When RbGeCl3 (P21/m) is measured, the volume is 30.86 Å³/atom (diffraction). According to GGA-PBEsol, rubidium germanium chloride (space group P2_1/m, no. 11) has a cell volume per atom of 30 Å3/atom.
According to GGA-PBEsol, a neutral Cr vacancy in CrB (space group Cmcm) (24-atom cell) has an electronic density of states near the Fermi level (within about 0.4 eV) of 0.619 states/eV per atom.